PBEsol gives AuGaSeTe [P4mm, no. 99] a cell volume per atom of 24.9 A^3/atom.
PET-OMAD-S (machine-learned potential) gives GePd<sub>2</sub>Pt<sub>2</sub>Si<sub>3</sub> [Pm, no. 6] ((001) in-plane biaxial strain of +1%) a cell volume per atom of 15.2 A^3/atom.
GFN1-xTB (tight binding) gives 10H-SiC [P3m1] (+2.4% biaxial strain in the (0001) plane) a strain energy per atom of 19.08 meV/atom and a mean in-plane stress σ<sub>∥</sub> (positive = tensile) of 10.84 GPa.
PET-OMat-S (machine-learned potential) predicts that MoO<sub>4</sub>Se [P2/m, no. 10] (under an applied pressure of 7.5 GPa) has a cell volume per atom of 11.5 A^3/atom.
PBE gives O<sub>6</sub>Pb<sub>2</sub>SnTi [P4/mmm, no. 123] (under an applied pressure of 8 GPa) a theoretical smallest valence-to-conduction band gap at the same k-point of 2.328 eV.
HSE06@PBE gives ordered SnS<sub>0.5</sub>Se<sub>1.5</sub> [P-3m1, no. 164] (under uniaxial strain of +2% in the [1-100] direction, other dimensions fixed) a theoretical E<sub>gap</sub> of 1.07 eV.
MACE-MPA-0+D3(BJ) (machine-learned potential) predicts that BiO<sub>3</sub>Sc [R3c, no. 161] has a cell volume per atom of 13.8 A^3/atom. Experimentally, BiO3Sc (C2) has a volume of 13.73 Å³/atom (diffraction).
PBE gives CoMn<sub>3</sub>NiPd [P4mm, no. 99] a magnetization M of 2.27 Bohr magnetons per atom.
PET-MAD-S 1.6 (machine-learned potential) predicts that TaS [Pnma] has a formation energy per atom of -0.91 eV/atom.
PBE predicts that Cl<sub>4</sub>CuI<sub>2</sub>Sr<sub>2</sub> [I4/mmm, no. 139] (under an applied pressure of 1.5 GPa) has a near-Fermi-level density of states (DOS, window half-width ≈ 0.2 eV) of 0.459 states/eV per atom.
SCAN gives GeIr<sub>2</sub>Pt<sub>2</sub>Si<sub>3</sub> [Pm, no. 6] a near-Fermi-level density of states (DOS, window half-width ≈ 0.2 eV) of 0.141 states/eV per atom.
PBE predicts that Ge<sub>7</sub>Ni<sub>7</sub>PdSi [Pm, no. 6] ((001) in-plane biaxial strain of -1.6%) has a longest Ni bond length in the first coordination shell of 2.955 Å and an out-of-plane strain ε<sub>⊥</sub> for the (001) orientation of 1.837 %.
PBEsol predicts that CaZn2P2 [P-3m1] (+3% biaxial strain in the (10-10) plane, other dimensions held) has a mean nearest-neighbour (NN) spacing of 2.527 Å, a shortest P nearest-neighbour distance of 2.422 Å and a longest P bond length in the first coordination shell of 2.544 Å.
PBEsol gives AlLuO3 [P-3m1] a cell volume per atom of 10.5 A^3/atom.
HSE06 gives InO<sub>3</sub>Sc [R32, no. 155] (biaxially strained by +3% in the (0001) plane, cell otherwise fixed) a theoretical E<sub>gap</sub> of 4.06 eV.
PET-OMat-S+D3(BJ) (machine-learned potential) gives GaIn<sub>3</sub>SSe<sub>3</sub> [P3m1, no. 156] ((0001) in-plane biaxial strain of -1.2%) a lowest Γ-point phonon frequency excluding acoustic modes (imaginary reported as negative) of 18.77 cm-1.